PtCs2IClBr2 (Pm) by DFT-HSE06 → formation energy -1.4 eV per atom
AuAg2Pt3Mg6Ba3 (Fmm2), (010) biaxial strain, ε = -3% by DFT-r2SCAN (remark: doubtful: the average over energy may be far from the value at the Fermi level itself, and can even change the other way) → DOS near E_F (about ±0.4 eV) 0.423 states/eV per atom
Sn4Ti6Zr (R-3m), biaxially strained by +2% in the (0001) plane, cell otherwise fixed by DFT-PBEsol → DOS near E_F (about ±0.4 eV) 1.096 states/eV per atom, strain energy 11.84 meV atom⁻¹, direction-averaged in-plane stress σ_ip (positive for tension) 5.006 GPa
ferroelectric orthorhombic ZrO2, +3% shear, axes [010] and [100] by DFT-PBEsol → theoretical band gap E_g 3.8 eV [observed: unstrained ZrO2 (P21/c): band gap 5.5 eV]
C4H6Cl10Ge4 (P-1), +0.5% strain applied along the [010] axis by r2SCAN+D3(BJ)-ATM → theoretical band gap E_g 4.4 eV
CaMgCo4 (F-43m) by SevenNet-0 (machine-learned potential) → volume 14 Å^3/atom
Ta8Hg (I4/mmm), +2.4% uniaxial strain along [110], other dimensions held by DFT-r2SCAN → DOS near E_F (about ±0.2 eV) 0.790 states/eV per atom, strain energy 9.484 meV atom⁻¹, σ (uniaxial, tension positive) 6.709 GPa
LaMg4Ba3 (P4/mmm) by DFT-HSE06 → theoretical band gap E_g 0.0 eV